DFT results

r2SCAN+U predicts that Mo2 Ni1 O6 (P42/mnm) has a calculated direct band gap of 1.39 eV.
HSE06 hybrid DFT predicts that Cl2 N1 P1 (Pna21) has a calculated direct band gap of 5.85 eV.
r2SCAN+rVV10 gives Eu1 H1 I1 (P4/nmm) a calculated direct band gap of 0.87 eV.
r2SCAN+U gives Li1 O8 V4 (Cc) a calculated direct band gap of 0.33 eV.
HSE06 hybrid DFT predicts that Cr2 O12 Sr3 W2 (P-4m2) has a calculated direct band gap of 2.92 eV.
HSE06 hybrid DFT gives luzonite Cu3AsS4 a calculated direct band gap of 0.87 eV. In the lab, it shows a band gap of 1.2 eV.
HSE06 hybrid DFT gives Cs1 H1 (Fd-3m) a calculated direct band gap of 2.89 eV. In the lab, Cs1 H1 (Fm-3m) shows a band gap of 4.4 eV (at zero pressure).
r2SCAN+U predicts that α-Fe2O3 has a calculated direct band gap of 2.46 eV. In the lab, Fe2O3 (R-3c) shows a smallest direct gap of 2.58 eV (corundum, photoelectrochemical spectral response).
HSE06 hybrid DFT predicts that P2 Pt1 Rb2 (Cmcm) has a calculated direct band gap of 1.70 eV.
r2SCAN+rVV10 gives Br1 Cr2 I1 S2 (Pmm2) a calculated direct band gap of 0.82 eV.
HSE06 hybrid DFT predicts that Al1 F3 (P6322) has a calculated direct band gap of 10.45 eV, a theoretical density of 3.54 g cm⁻³ and an energy relative to competing phases of 69 meV/atom. Experimentally, Al1 F3 (R-3c) has a band gap of 11.0 eV (approximate value) and a density of 3.197 g/cm³ (293 K).
r2SCAN meta-GGA predicts that Eu1 O3 U1 (Pnma) has a calculated direct band gap of 0.40 eV.